Computed values

When V_W^0 (next to 6 S) in W2Mo2S5Se3 [P3m1] (periodic cell with 48 atoms) is calculated with optB86b-vdW, the largest local spin magnetic moment μ_spin is 0.015 μ_B. When chromium trichloride [C2/m] is calculated with SCAN, the largest local spin magnetic moment μ_spin is 2.726 μ_B. In the lab, CrCl3 (R-3) shows an ordered moment of 2.86 μB (single crystal, for Cr, 5.5 K, single-crystal neutron diffraction).